DFT results

Crystal; Symmetry; System; Functional; Remark; Electron affinity χ [eV]; experiment
Sb2Te3; -; sheet; LDA; -; 4.28; -
orthorhombic HPbOBr; Pnma; (100) surface, d_slab = 10.9 Å; PBEsol; -; 3.81; -
tetragonal Cd2MgSe3; I-4m2; (100) surface, d_slab = 6.4 Å; LDA; -; 4.13; -
trigonal InAl2P3; P3m1; (11-20) surface, d_slab = 7.9 Å; PBE+D3; -; 4.31; -
6H-CdI2; P3m1; two-dimensional crystal, 2 ML; HSE06; -; 3.62; -
trigonal ordered In0.5Al0.5Sb; P3m1; (11-20) surface, d_slab = 8.9 Å; r²SCAN; -; 3.83; -
monoclinic Ge2Si; C2/c; (001) surface, 9.7 Å film with H-terminated surfaces; HSE06@PBE; -; 3.29; -
cubic AlSb; -; (110) surface, d_slab = 4.4 Å; PBEsol; -; 3.81; electron affinity = 3.6 eV ((110) face, photoelectric threshold minus the band gap)
cubic HfPtSi; F-43m; (110) surface, d_slab = 8.6 Å; PBE; -; 3.97; -
rutile SnO2; -; (100) surface, d_slab = 7.2 Å; HSE06; -; 6.20; SnO2 (P42/mnm): electron affinity = 4.8 eV
monoclinic ordered AsSbSe0.5Te2.5; Pm; two-dimensional crystal, 1 monolayer; PBE+D3; doubtful; 4.03; -
wurtzite Si0.5Ge0.5; P63mc; (10-10) surface, 6.8 Å film with H-terminated surfaces; PBEsol; -; 3.56; -
orthorhombic SiP; Cmc21; two-dimensional crystal, 2 ML; MS2; -; 3.87; -
Ge4SeS3; -; sheet; WC; -; 3.47; -
rhombohedral ordered AlP0.5As0.25Sb0.25; R3m; (11-20) surface, d_slab = 6.1 Å; revPBE; -; 4.80; -
rhombohedral ordered Hg0.8Cd0.2Se0.2Te0.8; R3m; (11-20) surface, d_slab = 4.6 Å; r²SCAN+rVV10; -; 3.67; -
BiSb3Te6; -; neutral vacancy on the Te sublattice (site 6 of 6) in a sheet, periodic cell with 20 atoms; SCAN; doubtful; 4.41; -
orthorhombic BaCa2F6; Immm; (010) surface, d_slab = 11.7 Å; PBE; -; 1.89; -
scheelite-type AgReO4; -; (001) surface, d_slab = 14.5 Å; HSEsol; -; 4.80; -
Pd3P2S8; P-3m1; sheet, 1 layer; LDA; -; 4.43; -
MoO3-II; -; two-dimensional crystal, 2 ML; r²SCAN; -; 6.60; MoO3 (Pnma): electron affinity = 6.4 eV
ordered PtSe0.75S0.25Te; -; two-dimensional crystal; r²SCAN; doubtful; 4.88; -
trigonal CaCuAlSb2; P3m1; (11-20) surface, d_slab = 4.4 Å; PBE; -; 3.19; -
α-LiGaO2; R-3m; (11-20) surface, 4.3 Å film; PBE; -; 3.34; -